r²SCAN gives hexagonal nickel indium antimonide Ni3In2Sb (P6/mmm, No. 191) a ΔEf of -0.17 eV/atom.

r2SCAN+rVV10 gives hexagonal zirconium thallium boride Zr3Tl2B4 (P-6m2, No. 187) a ΔEf of -0.72 eV/atom.

r2SCAN+D4 predicts that monoclinic vanadium oxide V2O5 (C2/m, No. 12) has an average volume per atom of 12.2 Å³ per atom. Experimentally, V2O5 (Pmmn) has a volume of 12.65 Å³/atom (diffraction).

r²SCAN gives orthorhombic Sc4GeS2 (Cmcm, No. 63) an average volume per atom of 19.4 Å³ per atom.